First-principles data

According to r2SCAN, Ta2CBi in P63/mmc has a volume of 16.7 Å³/atom.

At the r²SCAN, averaged at 300 K, over all directions level, Lu2HgO4 in C2/m shows a mean hole mass of 3.50 mₑ.

At the the study of doping limits (r²SCAN+rVV10, against HSE06's band edges) level, Mg4Te3Se in Pmm2 shows a n-type doping limit below the conduction-band bottom of -0.40 eV, a p-type doping limit above the valence-band top of 0.24 eV and a lower doping limit of -0.40 eV.

According to RPBE, the (001) surface of PuTa2Ru3 in P4/mmm has an adsorption energy of H by RPBE of -0.57 eV, an adsorption energy of CO by RPBE of -1.738 eV and an adsorption energy of H less that of CO by RPBE of 1.17 eV.

According to r2SCAN, MnYSi in Pnma has a volume of 19.2 Å³/atom.

According to LDA, the (111) facet of L12 scandium trialuminide has a surface energy of 1.48 J/m2.

According to r2SCAN, AlHf4As in I422 has a density of 11.64 g/cm³, an energy above competing phases of -36 meV/atom, a cohesive energy of 6.00 eV/atom and a states at Fermi level of 0.33 per eV per atom.

According to the study of a defect (r²SCAN+rVV10, against HSE06's band edges), interstitial H in Ca5Sn2As6 in Pbam has a defect's formation energy in mid-gap, under the growth that favours it of 1.16 eV.

According to evGW0, Ga2BaAs2 in P21/c has a theoretical band gap of 1.89 eV.

According to r²SCANh, Mg16Zn16SeS31 in Imm2 has a volume of 21.2 Å³/atom.

At the r2SCAN level, the (311) surface of LiCu2 in Fd-3m shows a work function of 3.89 eV.

At the r2SCAN level, the (221) facet of L12 Pd3La shows a work function of 3.46 eV.

At the r²SCAN+rVV10 level, the (100) surface of MgGa2SnN4 in Pmn21 shows a surface energy of 2.00 J/m2.

At the r²SCAN+U level, V2Sc4O9 in P-3c1 shows a formation energy of -3.42 eV/atom.

According to r2SCAN, BiAs2S4 in P1 has an electronic permittivity by r2SCAN of 9.54.

According to r2SCAN, InAuF6 in P-1 (no spin) has a theoretical least direct gap of 2.07 eV.

According to r2SCAN, the (100) surface of Ba2Sb2O7 in Imma has a surface energy of 1.55 J/m2.

According to r2SCAN, 2H-barium cobaltite in P63/mmc (remark: the magnetic order is undecided) has a largest atomic moment of 0.77 μB, a magnetisation of 0.18 T, a size of the spin polarisation at Fermi level of 100 % and a lead of parallel spins over the best other order of 2.4 meV per magnetic atom. Experiment gives it an ordered moment of 0.53 μB (hexagonal, chains of face-sharing CoO6 octahedra, for Co, neutron powder diffraction).

According to r²SCAN+U+rVV10, V5MgO10 in P1 has a density of 4.21 g/cm³ and an energy above competing phases of 74 meV/atom.

According to r2SCAN, LiNbO3-type zinc metatitanate has an electron self-trapping energy of 0.45 eV, a depth of the self-trapped electron's level of 1.20 eV and a self-trapping energy of an electron on a metal or metalloid of 0.45 eV.

At the r²SCAN+rVV10 level, Au3Rb3I8 in C2/c shows a bulk modulus of 15 GPa.

According to r²SCAN+rVV10, the (112) surface of Sc3RuC4 in Immm has a work function of 3.58 eV.

At the r2SCAN level, nitrogen at an interstitial site (N_i) in Mg4NaP3 in R-3m shows a binding energy of one added N atom of -0.78 eV, a volume that one added N atom takes up of 6.6 Å³ and a change of the cell's net moment with one N atom added of 1 μB.

According to r2SCAN, barium metasilicate in C2/c has a net magnetic moment of 0.00 μB/atom.